Computed values

crystal; symmetry; theory; DOS near EF (about ±0.4 eV) [states/eV per atom]; polycrystalline shear modulus in the Voigt-Reuss-Hill approximation [GPa]; isotropic Young's modulus in the Voigt–Reuss–Hill (VRH) scheme [GPa]; mixing enthalpy with respect to Fm-3m TiN and Fm-3m TiC [meV atom⁻¹]; Hill-averaged Poisson ratio; longitudinal sound velocity vl (polycrystalline) [km/s]; expt.
Ti₂CN; P4/mmm, No. 123; LDA; 0.298; 224.9; 543.1; -35.75; 0.207; 10.61; Ti2CN (alloy, Fm-3m): Young's modulus 430 GPa (sound velocity), Poisson's ratio 0.17 (sound velocity)